Calculated properties

compound; space group; case; method; remark; computed smallest direct gap [eV]; measured
ZnCs₃Br₅; #140; -4.5% biaxial strain parallel to (001); r2SCAN; -; 4.400; -
InSe; -; isolated sheet, ε_biax = +1.2% in plane; vdW-DF-C09; -; 1.579; -
Al₂GaInSc₈N₁₂; #2; -1.5% biaxial strain parallel to (001); HSE06; -; 1.909; -
SrPb2Zr3O9; Amm2; on the lattice of CaPb2Zr3O9; revPBE; -; 3.546; -
cubic Ag₂O; -; -; revPBE; doubtful: the gap is so narrow that the bands may be crossed or inverted; 0.089; band gap 1.2 eV (approximate value)
BiSnSbTe₄; -; isolated sheet, ε_biax = -3% in plane; PBE0@PBE; -; 1.569; -
ordered In₀.₈Al₀.₂N; #160; -; PBEsol0; -; 1.507; -
BiScO₃; #161; -; HSEsol; -; 4.322; -
ZrHfO4; Pmmn; -; HSE06@PBE; -; 6.306; -
SnGe2SiO8; Cmm2; -; HSE06@PBE; -; 3.202; -
ordered In₀.₃₇₅Al₀.₆₂₅N; #156; uniaxial [0001] strain of +1.5%; PBE0@PBE; -; 2.012; -
AlN; P63mc; on the lattice of NbN; PBE; -; 2.224; AlN (F-43m): smallest direct gap 5.93 eV (film, spectroscopic ellipsometry)
ordered Sn₀.₂Si₀.₈C; #44; -; HSE06@PBE; -; 1.845; -
MgZnIn4O8; F-43m; at 9 GPa; HSE06@PBE; -; 3.299; -
rutile TiO2; P42/mnm; +1.5% biaxial strain in the (001) plane; HSEsol; -; 3.363; unstrained TiO2 (rutile, P42/mnm): smallest direct gap 3.2 eV
BAl₂N₃; #156; 6 GPa; WC; -; 3.963; -